DFT results

* α-silver antimony sulfide (C2/c), starting from the monoclinic Cc structure: PET-OMat-S (machine-learned potential) mean atomic volume 24.6 Å^3/atom; vs observed: volume 23.17 Å³/atom (diffraction)
* Pd3Si (Pm-3m): DFT-PBEsol mean atomic volume 13.9 Å^3/atom
* Ni6CoSb (P4/mmm), (110) biaxial strain, ε = +1%: PET-OMat-S (machine-learned potential) mean atomic volume 12.0 Å^3/atom
* Cs2CdZnF6 (I4/mmm): MACE-MPA-0 (machine-learned potential) mean atomic volume 17.3 Å^3/atom
* In3Ca (Pm-3m): DFT-r2SCAN mean atomic volume 25.8 Å^3/atom
* InAu8 (I4/mmm), -2.25% uniaxial deformation along [110]: DFT-PBEsol mean atomic volume 17.4 Å^3/atom
* Hg2V (I4/mmm): MACE-MPA-0 (machine-learned potential) mean atomic volume 19.7 Å^3/atom
* SrAsP (Pna21): DFT-HSE06 mean atomic volume 29.5 Å^3/atom
* CdSb2 (P-3m1): DFT-PBEsol mean atomic volume 27.1 Å^3/atom
* Pd2CeCaAs2 (Pmma): MACE-MPA-0 (machine-learned potential) mean atomic volume 21.2 Å^3/atom
* AsSbSeTe2 (C2): DFT (LDA) mean atomic volume 28.1 Å^3/atom
* Ga2Hg2Sr (P4/nmm), (110) biaxial strain, ε = -2%: PET-OMat-S (machine-learned potential) mean atomic volume 24.7 Å^3/atom
* YNaRbCsCl6 (F-43m): optB88-vdW mean atomic volume 30.3 Å^3/atom
* CuAg2F4 (Cmce), (001) biaxial strain, ε = -0.5%: DFT-PBEsol mean atomic volume 15.1 Å^3/atom
* Al7Ni3Pt2Co2 (P4/mmm): r²SCAN+rVV10 mean atomic volume 12.3 Å^3/atom
* BiHfCa2O6 (R3): SevenNet-l3i5 (machine-learned potential) mean atomic volume 14.3 Å^3/atom
* Sc2SiSe (R-3m), -1.5% uniaxial strain along [11-20]: DFT-PBEsol mean atomic volume 19.7 Å^3/atom
* Al5InNAs5 (Pmm2): SevenNet-l3i5+D3(BJ) (machine-learned potential) mean atomic volume 21.1 Å^3/atom
* SeOCl2 (P21/m), at p = 2 GPa: BLYP+D3 mean atomic volume 21.4 Å^3/atom
* Cd6S2Se3Te (Cm), (001) biaxial strain, ε = +0.8%: DFT (LDA) mean atomic volume 27.6 Å^3/atom
* Ti3SnPb2O9 (P4/mmm), at p = 4 GPa: DFT-PBEsol mean atomic volume 11.8 Å^3/atom
* titanium nitride (TiN) (P63/mmc): SCAN+rVV10 mean atomic volume 9.8 Å^3/atom; vs observed: TiN (Fm-3m): volume 9.51 Å³/atom (diffraction)
* GaInCdGeN4 (I-4), -2% uniaxial deformation along [100]: MACE-MPA-0 (machine-learned potential) mean atomic volume 13.6 Å^3/atom
* carbon diselenide (CSe2) (Pnma): r²SCAN+D3(BJ) mean atomic volume 29.2 Å^3/atom
* RuNiIr6 (Cmmm): DFT-r2SCAN mean atomic volume 13.8 Å^3/atom
* AuCu3PdDy (R3m): DFT-PBEsol mean atomic volume 15.3 Å^3/atom
* Re8Ge (I4/mmm): BEEF-vdW mean atomic volume 15.1 Å^3/atom
* MnCa2I6 (P-31m), at p = 1 GPa: r²SCAN+rVV10 mean atomic volume 36.3 Å^3/atom
* BiSnCd2Au (P3m1): MACE-MPA-0 (machine-learned potential) mean atomic volume 27.4 Å^3/atom
* IrBa3O6 (C2/m): DFT-HSE06 mean atomic volume 16.7 Å^3/atom
* magnesium cyanamide (MgCN2) (R-3m), -2% uniaxial deformation along [0001]: TM mean atomic volume 10.7 Å^3/atom
* gallium(III) sulfide (Ga2S3) (R-3m): r²SCAN+D3(BJ) mean atomic volume 18.8 Å^3/atom; vs observed: Ga2S3 (Cc): volume 21.34 Å³/atom (294 K, diffraction)